Calculated properties

1. Na₂V₂O₅F₂ (C2/c): PBE+U net moment 0.00 μB/atom
2. Ca3SiSe (P3m1): HSE06 hybrid DFT calculated smallest direct gap 1.481 eV
3. wurtzite cadmium telluride, biaxial ε_∥ = -0.5%, (0001) plane: DFT (PBEsol) strain normal to the (0001) plane 0.400 %
4. NbW2MoSe8 (Imm2), +2.25% biaxial strain in the (010) plane: GFN1-xTB (tight binding) density of states within about 0.4 eV of the Fermi level 0.321 states/eV per atom, energy relative to the unstrained cell 9.808 meV/atom, mean in-plane stress, positive in tension 3.494 GPa
5. BiLaO₃ (Pmm2): PBE+D3(BJ) mean electron mass 0.39 m_e
6. CuAu-I-type MnNi, under 12 GPa pressure: r2SCAN meta-GGA (remark: doubtful: the run may have ended in a false, metastable or unconverged electronic or spin state) density of states within about 0.4 eV of the Fermi level 0.605 states/eV per atom, largest spin moment on one atom 3.527 μB
7. AlGa₂N₃ (P3m1): DFT-LDA volume 10.9 Å³/atom
8. Nd2VCrO6 (P4/mmm): DFT (PBE) density of states within about 0.2 eV of the Fermi level 1.531 states/eV per atom, spin polarisation near the Fermi level 80.87 %, largest spin moment on one atom 3.161 μB
9. FeAlO₂Cl₂, atomically thin sheet: DFT (PBEsol) (remark: not the ground state; doubtful) work function 6.30 eV
10. ordered InAs₀.₄Sb₀.₆ (R3m), fixed In₅P₂Sb₃ cell: DFT (PBEsol) calculated band gap 0.00 eV; vs measured: unstrained InAs0.4Sb0.6 (alloy, F-43m): optical gap 0.1 eV (298 K, approximate composition of gap minimum; may be raised by Moss-Burstein shift, optical absorption)
11. VSiCSn (P3m1): DFT (PBE) volume 18.3 Å³/atom
12. magnesium chloride (P6₃/mmc): GW (G0W0@PBE) calculated smallest direct gap 6.804 eV; vs measured: MgCl2 (R-3m): band gap 9.2 eV
13. ZnTiO3 (C2/m): MACE-MPA-0 (machine-learned potential) energy of formation -2.47 eV/atom; vs measured: ZnTiO3 (R-3): formation enthalpy -309.1 kcal/mol, or -2.681 eV/atom (298 K)
14. lanthanum oxyfluoride (P4/nmm): GW (G0W0@PBE) calculated band gap 3.62 eV
15. ordered GeS₀.₅Te₀.₅ (Pm): DFT-LDA volume 23.5 Å³/atom
16. ordered Ge₀.₇₅Si₀.₂₅ (P6̄m2), uniaxial strain ε = +1% along [0001]: DFT (PBEsol) (remark: doubtful: the gap is so narrow that the bands may be crossed or inverted) calculated smallest direct gap 0.303 eV
17. LaAgO₂ (P6̄m2), biaxial ε_∥ = -1.5%, (0001) plane: PW91 (remark: doubtful: it includes the strain energy of another functional's geometry) energy relative to the unstrained cell 3.252 meV/atom
18. zirconium tetrachloride (P2/c): r2SCAN meta-GGA calculated band gap 4.03 eV
19. K₃Fe₂F₇ (I4/mmm): PBE+U calculated gap between filled and empty bands at the mesh's k-points, which can be wider than the band gap (0 if under 0.1 eV) 3.42 eV
20. TiVAs₄ (Pnnm): DFT (PBE) volume 16.8 Å³/atom
21. CaNiGeH (P4/nmm), -1% biaxial strain in the (100) plane: DFT (PBEsol) lattice constant c 7.486 Å, density 4.933 g/cm³, mean distance to the nearest neighbour 2.291 Å, shortest distance from H to its first shell of neighbours 2.265 Å, longest distance from H to its first shell of neighbours 2.277 Å, strain normal to the (100) plane 0.495 %; vs measured: unstrained CaNiGeH (P4/nmm): a = 3.999, c = 7.76 Å (diffraction)
22. stannane (Pban): PBE+D3(BJ) (remark: doubtful) volume 15.9 Å³/atom
23. Mg2PI (P3m1): rSCAN volume 30.6 Å³/atom
24. CaZn3S4 (P3m1): DFT (PBEsol) density 3.513 g/cm³, mean distance to the nearest neighbour 2.357 Å, lattice constant a 3.886 Å, lattice constant c 13.17 Å, mean distance from the Ca site to its 4 nearest neighbours 2.619 Å